Q: What does DFT-r2SCAN give for BaIn2Cl6 [#188]?
A: The ΔH_f is -1.74 eV atom⁻¹.

Q: What does DFT-r2SCAN give for K2IrClF5 [Cmcm]?
A: The calculated smallest direct band-gap energy E_g,dir is 0.42 eV.

Q: What does r²SCAN+U give for Ni3TeO6-type Mn2ScSbO6?
A: The ΔH_f is -2.42 eV atom⁻¹.

Q: What does DD-r²SCANH with spin-orbit coupling give for LiCu3HfS4 [#215]?
A: The DD-r²SCANH direct–fundamental gap difference E_g,dir − E_g is 0.05 eV.

Task: estimate the r²SCAN+rVV10 result for RbSrBr3 [#62].
Answer: theoretical density 3.66 g/cm³, decomposition energy ΔE_d (compound minus competing phases) 27 meV atom⁻¹ and cohesive energy per atom 3.69 eV atom⁻¹

Task: estimate the DFT-PBE result for Ba5Bi3Br [P63/mcm].
Answer: ΔH_f -1.23 eV atom⁻¹

Task: estimate the DFT-PBEsol result for LiEuO2 [#14].
Answer: Hubbard-I promotion energy of an f electron into empty conduction states 8.0 eV

Q: What does optB86b-vdW give for Ag2CO3 [#12]?
A: The theoretical density is 6.01 g/cm³ and the decomposition energy ΔE_d (compound minus competing phases) is 8 meV atom⁻¹.
In the lab, Ag2CO3 (P21/m) shows a density of 6.077 g/cm³ (given as specific gravity).

Task: estimate the DFT-PBE result for HB3O5 [P21].
Answer: calculated smallest direct band-gap energy E_g,dir 7.47 eV

Task: estimate the DFT-HSE06 result for KGeCl3 [#19].
Answer: calculated smallest direct band-gap energy E_g,dir 4.85 eV

Q: What does DFT-r2SCAN give for Cs2TlBiF6 [#164]?
A: The net spin moment is 0.00 μ_B/atom.

Task: estimate the DFT-PBE result for Li4AgI5 [#82].
Answer: theoretical density 3.77 g/cm³, decomposition energy ΔE_d (compound minus competing phases) 1 meV atom⁻¹ and cohesive energy per atom 2.60 eV atom⁻¹

Task: estimate the r²SCAN+rVV10 result for Tl2Se3 [#36] (no spin).
Answer: theoretical density 7.40 g/cm³ and cohesive energy per atom 2.83 eV atom⁻¹

Task: estimate the r²SCAN+rVV10 result for RbInO2 [#166].
Answer: net spin moment 0.00 μ_B/atom

Task: estimate the r²SCAN+U result for KNiP3O9 [#146] (remark: the magnetic order is undecided).
Answer: largest atomic magnetic moment 1.75 Bohr magnetons, magnetisation μ_0M 0.11 T and energy of the lowest non-ferromagnetic order relative to the ferromagnetic state 0.0 meV per magnetic atom

Task: estimate the r²SCAN+rVV10 result for LaRuSi [#129].
Answer: V/N 21.2 Å³/atom
When it is measured, the volume is 20.92 Å³/atom (diffraction).

Q: What does DFT-r2SCAN give for Li2LaBO4 [#121]?
A: The net spin moment is 0.00 μ_B/atom.

Q: What does r²SCAN+U give for Lu2MnFeO6 [#14]?
A: The calculated band gap is 1.03 eV.

Q: What does DFT-r2SCAN give for Na2FeHfS4 [#82]?
A: The V/N is 25.4 Å³/atom.

Task: estimate the DFT-HSE06 result for zinc-blende BP [#216].
Answer: V/N 11.6 Å³/atom
As measured, it has a volume of 11.68 Å³/atom (diffraction).

Task: estimate the rev-vdW-DF2 result for HgGaCl4 [#12].
Answer: V/N 30.1 Å³/atom

Q: What does r²SCAN+rVV10 give for Rb2AgFeCl6 [#87]?
A: The largest atomic magnetic moment is 3.92 Bohr magnetons, the magnetisation μ_0M is 0.00 T and the energy of the lowest non-ferromagnetic order relative to the ferromagnetic state is -54 meV per magnetic atom.

Q: What does DFT-PBE give for CsBaInTe3 [Cmcm]?
A: The V/N is 47.5 Å³/atom.

Task: estimate the DD-r²SCANH with spin-orbit coupling result for Cs3AuO3 [#12].
Answer: DD-r²SCANH direct–fundamental gap difference E_g,dir − E_g 0.04 eV